DFT results

Within PET-OMat-S (machine-learned potential), Sc4HfAl2 (R-3m) is found to have a cell volume per atom of 21.3 Å³/atom. Within optB88-vdW, GeHfO8SiZr (#119) is found to have a cell volume per atom of 11.6 Å³/atom. Within MACE-MPA-0 (machine-learned potential), MgSc2Mn (P4/mmm) is found to have a cell volume per atom of 20.3 Å³/atom. Within PBEsol, Rh2AgSn2 (P4/mbm) is found to have a cell volume per atom of 17.3 Å³/atom. In6TeSe2S12 (I4/m) was studied in PBEsol, where its cell volume per atom equals 24.2 Å³/atom. Within HSE06, Ba3CaH4Mg4P4 (#107) is found to have a cell volume per atom of 20.9 Å³/atom. Within PBEsol, AlCrHfRu (#216) is found to have a cell volume per atom of 15.1 Å³/atom. Within r2SCAN, ScZrNi4Ga2 (Amm2) is found to have a cell volume per atom of 14.3 Å³/atom. Al3BGaInP6 (#8) was studied in PBEsol, where its cell volume per atom equals 19.6 Å³/atom. GaMgSc (#189) was studied in r²SCAN+D3(BJ)-ATM, where its cell volume per atom equals 19.6 Å³/atom. Within r2SCAN, Fe2Mn2NiPd3 (#22) is found to have a cell volume per atom of 13.8 Å³/atom. BaInP (#62) was studied in r2SCAN, where its cell volume per atom equals 30.4 Å³/atom. Within MACE-MPA-0 (machine-learned potential), Fe4Ni5 (I4/mmm) is found to have a cell volume per atom of 11.4 Å³/atom. Within PET-MAD-S 1.6 (machine-learned potential), P2Ru4Y (#136) is found to have a cell volume per atom of 15.0 Å³/atom. Within MACE-MPA-0 (machine-learned potential), Cu7Pt5 (#65) is found to have a cell volume per atom of 13.7 Å³/atom. Bi4I2O8ScYb (#139) was studied in PBEsol, where its cell volume per atom equals 17.4 Å³/atom. Within r2SCAN, B4UW (#65) (remark: doubtful) is found to have a cell volume per atom of 10.6 Å³/atom. Within PBEsol, Ba3Ga3Mn3PdPt2 (#8) is found to have a cell volume per atom of 23.6 Å³/atom. Within PBEsol, AgH4KTl2 (#44) is found to have a cell volume per atom of 18.0 Å³/atom. Within HSE06, BaBi4Ca4S2Sr3 (#38) is found to have a cell volume per atom of 34.7 Å³/atom. Zr3RuLiZn (I4/mmm) was studied in HSE06, where its cell volume per atom equals 18.0 Å³/atom. Within PBEsol, La2Cu4As3P (Amm2) is found to have a cell volume per atom of 17.7 Å³/atom. Within r2SCAN, Be8Hf3Zr (#69) is found to have a cell volume per atom of 13.2 Å³/atom. Within PET-OMat-S (machine-learned potential), Bi2Ca6Pd (#189) is found to have a cell volume per atom of 31.7 Å³/atom. TiCoNiGa (F-43m) was studied in MACE-MPA-0 (machine-learned potential), where its cell volume per atom equals 12.5 Å³/atom. Al5Co2Ru3 (#10) was studied in PBEsol, where its cell volume per atom equals 12.5 Å³/atom. Nb6S3SeSi3Te2 (#157) was studied in r²SCAN+D3(BJ), where its cell volume per atom equals 20.4 Å³/atom. HfZrMn3Ge4 (Fmm2) was studied in MACE-MPA-0 (machine-learned potential), where its cell volume per atom equals 15.6 Å³/atom. Within HSE06, AuCs3Ge4 (#59) is found to have a cell volume per atom of 37.4 Å³/atom. In experiments on it, the volume is 35.69 Å³/atom (diffraction). Within EAM (force field), Al3MgPd4 (#229) is found to have a cell volume per atom of 16.6 Å³/atom. AgAu8Pd2 (#12) was studied in r2SCAN, where its cell volume per atom equals 17.0 Å³/atom. Within PBEsol, AcCuOSe (#129) is found to have a cell volume per atom of 18.7 Å³/atom.